Calculated properties

| formula | symmetry | system | observed | method | remark | theoretical minimum direct energy gap [eV] |
|---|---|---|---|---|---|---|
| WZ indium phosphide | - | - | InP (P63mc): band gap = 1.42 eV (nanostructure, 300 K, photoluminescence) | PBE0 | - | 1.918 |
| GeBiSbTe4 | R3m | - | GeBiSbTe4 (trigonal, R-3m): band gap = 0.2 eV | rVV10 | doubtful: the gap is so narrow that the bands may be crossed or inverted | 0.144 |
| AlBP2 | P3m1 | +1% biaxial strain in the (0001) plane | - | HSE06@PBE | - | 1.680 |
| Al3 As1 P2 | Imm2 | -2.25% strain along the [001] axis, no transverse cell relaxation | - | DFT-PBE | - | 1.583 |
| Al2 Ga1 In1 O6 | Cm | uniaxial strain ∥ [100]: -3% | - | PBE+D3 | - | 2.282 |
| defect chalcopyrite mercury thiogallate | I4̄ | uniaxial strain ∥ [001]: -1% | unstrained HgGa2S4 (I-4): smallest direct gap = 2.85 eV (single crystal, 300 K, approximate, onset of direct transitions, Schottky barrier photosensitivity spectrum) | HSE06@PBE | - | 2.680 |
| WMoSe2Te2 | P3m1 | +1.6% uniaxial strain along [1-100] | - | HSE06@PBE | - | 1.160 |
| CuAu-I GaAlAs₂ | - | - | - | DFT-HSE06 | - | 1.543 |
| Ba1 Hg2 Se7 Si2 | Pc | under biaxial strain of +3% in the (001) plane, other dimensions fixed | - | DFT-PBEsol | - | 1.065 |
| B1 sodium chloride | - | - | band gap = 8.5 eV | GW (G₀W₀@PBE) | - | 8.184 |
| Ge2 S1 Se7 Sn2 | Cm | uniaxial strain ∥ [001]: +1% | - | revPBE+D3(BJ) | doubtful: the gap is so narrow that the bands may be crossed or inverted | 0.171 |
| O9 Sr3 Ti1 Zr2 | Cmmm | - | - | DFT-PBEsol | - | 2.862 |
| GST124 (GeSb₂Te₄) | - | free-standing 2D crystal, uniaxial ε = +2% along the shortest lattice translation | - | HSE06@PBE | - | 1.133 |
| Bi1 Cs2 Cu1 F6 | Fm3̄m | - | - | DFT (LDA) | - | 1.405 |
| GeSi2N4 | Pm | -3% biaxial strain in the (100) plane | - | RPBE | - | 3.993 |
| Ge1 Se1 Sn1 Te1 | Pm | - | - | GW (G₀W₀@PBEsol) | - | 0.869 |